Simulation summary

SCAN0 predicts that BiBr₆KMg in P312, no. 149 (at a pressure of 3 GPa) has a computed Eg of 5.11 eV. MS1 gives CePd₂Zn₃ in P6/mmm, no. 191 a computed Eg of 0.00 eV. vdW-DF-C09 predicts that In₂PdRh in Fm3̄m, no. 225 has a computed Eg of 0.00 eV. MS1 gives C₃Si₂ in Imma, no. 74 a computed Eg of 0.00 eV. HSE06+D3 gives Cl in Cmce (+2.25% uniaxial strain along [100], other dimensions held) a computed Eg of 4.40 eV. HSE06 predicts that Sc6AlSn in P4/mmm (+4.5% shear strain between [001] and [100]) has a computed Eg of 0.00 eV. PBEsol gives In₃S₄SbTe₂ in Cm, no. 8 a computed Eg of 1.37 eV. r²SCAN gives Ni₃Si₂V in P6̄m2, no. 187 a computed Eg of 0.00 eV. PBEsol predicts that MgCdSnPbS4 in I-4 has a computed Eg of 0.78 eV. PBEsol+DMFT predicts that Al₂FeMgRh₄ in P4/mmm, no. 123 has a computed Eg of 0.00 eV. r²SCAN gives ordered Mn₂HgS₂.₅Se₀.₅ in P3m1, no. 156 a computed Eg of 0.30 eV. r²SCAN predicts that GeNi₂Se₄ in Fd3̄m, no. 227 has a computed Eg of 0.00 eV. PBEsol predicts that Cd₂P₂Sr in P3̄m1, no. 164 (same cell size and shape as CaCd₂P₂) has a computed Eg of 0.97 eV. As measured, Cd2P2Sr (P-3m1) has a band gap of 1.29 eV (a direct gap, at 298 K, by photoluminescence, on a powder). PBEsol predicts that CuO in R3m (+0.8% biaxial strain in the (0001) plane) has a computed Eg of 0.00 eV. SCAN0 gives ordered Cs₂KSb₀.₅P₀.₅ in P6̄m2, no. 187 (+2% uniaxial strain parallel to [0001]) a computed Eg of 1.39 eV. GFN1-xTB (tight binding) gives C₅Ge₂Si₇ in R3m, no. 160 a computed Eg of 0.00 eV. PBEsol+D3 gives AgInSe₂ in P4₂/m, no. 84 (+0.5% uniaxial strain parallel to [100]) a computed Eg of 2.28 eV. In experiments on unstrained AgInSe2 (chalcopyrite, I-42d), the band gap is 1.2 eV (direct). PBEsol predicts that In₄NP₂Sb in P3m1, no. 156 (P3m1 chemical order, 20% hetero-pairs) has a computed Eg of 0.00 eV. PBEsol gives Sc5RhPd4 in P4/mmm a computed Eg of 0.00 eV. HSEsol gives AsB₂Sb in Cm, no. 8 (Cm chemical order, 56% hetero-pairs) a computed Eg of 1.23 eV. LDA predicts that MoPt₂S₄Se₂ in P6̄m2, no. 187 has a computed Eg of 0.00 eV. HSE06 predicts that CsRb2MnO4 in I-42m has a computed Eg of 3.76 eV. HSE06 predicts that ordered CuGa₀.₅Al₀.₅S₂ in I4̄, no. 82 (+3% uniaxial strain parallel to [110]) has a computed Eg of 2.59 eV. LDA predicts that spinel Cr₂CuTe₄ (tetrahedral magnetic structure) has a computed Eg of 0.00 eV.